DFT results

| compound | symmetry | system | functional | remark | result | experiment |
|---|---|---|---|---|---|---|
| Hg2PoTe | P4/mmm, tetragonal | Ag incorporated on the Po sublattice, 1/8 substitution | N12 | - | DOS within ~0.4 eV of E_F 0.541 states/eV per atom | - |
| hcp Au(11-20) surface | - | thickness t = 7.2 Å | r2SCAN meta-GGA | - | mean nearest-neighbour (NN) spacing 2.762 Å; slab thickness between the outermost nuclei 5.551 Å; minimum atomic pair distance r_min 2.758 Å | - |
| Ti4WRu3(110) surface | P4/mmm, tetragonal | thickness t = 10.8 Å | r2SCAN+rVV10 | - | specific surface energy 3.15 J m⁻² | - |
| chalcostibite CuSbS2 | - | C incorporated on the S sublattice (3-fold site), 6.25% C doping | r2SCAN meta-GGA | doubtful: the cells may differ in a second way, such as a distortion that only some of them made, so their differences needn't come from the stated change | computed largest gap near E_F 0.732 eV | CuSbS2 (Pnma): optical gap = 1.4 eV (taken as an indirect edge, at an unstated temperature, by diffuse reflectance, on a powder) |
| CsBaIrH6(110) surface | F-43m, cubic | thickness t = 5.8 Å | vdW-DF | - | E_vac − E_VBM 3.64 eV | - |
| Mg2Si2P3As | C2, monoclinic | Bi incorporated on the As sublattice, 1/8 substitution | r2SCAN+D3(BJ) | doubtful: it includes the strain energy of another functional's geometry | substitution energy E_sub 1.54 eV | - |
| BaNiCu2(11-20) surface | R3m, rhombohedral | thickness t = 8.3 Å | DFT (PBEsol) | - | DOS within ~0.2 eV of E_F 0.537 states/eV per atom | - |
| AuSnSb2 | Cmmm, orthorhombic | - | vdW-DF3-opt2 | - | DOS within ~0.2 eV of E_F 0.467 states/eV per atom; average v_F 9.091 10⁵ m/s | - |
| ScSb5Se6Te3 | Cm | - | HISS | - | computed band gap 1.06 eV | - |
| Zr2TaS6 | - | neutral S-site vacancy (next to 2 Ta and 1 Zr) in a sheet, supercell of 27 atoms | r2SCAN meta-GGA | - | E_vac − E_F 5.27 eV | - |
| Hf2ZrAl | P4/mmm, tetragonal | Si incorporated on the Al sublattice, 1/8 substitution | vdW-DF-cx | doubtful: it includes the strain energy of another functional's geometry | substitution energy E_sub -0.31 eV | - |
| La3ZnIn2 | P-3m1 | - | r2SCAN+D3(BJ)+SOC | - | DOS within ~0.4 eV of E_F 0.797 states/eV per atom | - |